Na2Mn3Cl8 [R-3m] by DFT (PBE) -> formation energy -1.34 eV per atom
WCr2RuRh6 [Amm2] by r2SCAN meta-GGA -> formation energy -0.11 eV per atom
Zr2Pt2BeSi [Pmc21] by r2SCAN meta-GGA -> formation energy -1.07 eV per atom
RbOH [Amm2] by r2SCAN meta-GGA -> formation energy -1.38 eV per atom [measured: RbOH (P21/m): formation enthalpy -418.2 kJ/mol (298.15 K)]
AlSeBr7 [R3m] by r2SCAN+rVV10 -> formation energy -0.62 eV per atom
TaNbN [P31m] by r2SCAN meta-GGA -> formation energy -1.05 eV per atom
LiBO2 [P21] by r2SCANh -> formation energy -2.56 eV per atom [measured: LiBO2 (P21/c): formation enthalpy -243.4 kcal/mol, or -2.639 eV/atom (298 K, solution calorimetry)]
lithium manganese(III) oxide (LiMnO2) [Pnnm] by r2SCAN+U+rVV10 -> formation energy -2.12 eV per atom [measured: LiMnO2 (Pmmn): formation enthalpy -839.4 kJ/mol (powder, 300 K)]
BaLaMnFeO6 [P4/nmm] by r2SCAN meta-GGA -> formation energy -2.71 eV per atom
cesium hexachloroselenate (Cs2SeCl6) [P42/m] by r2SCAN+rVV10 -> formation energy -1.35 eV per atom
thiocyanogen (C2N2S2) [C2] by r2SCAN+D4 -> formation energy 0.56 eV per atom
IrSeI [C2/m] by rev-vdW-DF2 -> formation energy -0.14 eV per atom
BaTi2SnO6 [P4mm] by r2SCAN meta-GGA -> formation energy -2.93 eV per atom
TiNiP [P63/mmc], NSP calculation by r2SCAN meta-GGA -> formation energy -0.99 eV per atom
FePO4 [I-43d] by r2SCAN+U -> formation energy -2.16 eV per atom [measured: FePO4 (phase not stated): formation enthalpy -1297.5 kJ/mol (298 K)]
CdAl2Te4 [I-42m] by r2SCAN+rVV10 -> formation energy -0.54 eV per atom
LiCrF4 [P2/c] by r2SCAN+U -> formation energy -3.09 eV per atom
Co2V3O10 [C2/m] by r2SCAN meta-GGA -> formation energy -2.08 eV per atom
Tl2PdI4Cl2 [Pc] by r2SCAN+rVV10 -> formation energy -0.61 eV per atom
rocksalt sodium bromide by r2SCAN meta-GGA -> formation energy -1.81 eV per atom [measured: formation enthalpy -86 kcal/mol (298 K)]
CaNi3 [R-3m] by r2SCAN meta-GGA -> formation energy -0.12 eV per atom
AlI3 [C2/m] by r2SCAN+D4 -> formation energy -0.72 eV per atom [measured: AlI3 (P21/c): formation enthalpy -314.5 kJ/mol (298 K)]
cesium cadmium triiodide (CsCdI3) [Cmmm] by HSE06 hybrid DFT -> formation energy -1.11 eV per atom
RaPdI6 [R-3] by r2SCAN+rVV10 -> formation energy -0.82 eV per atom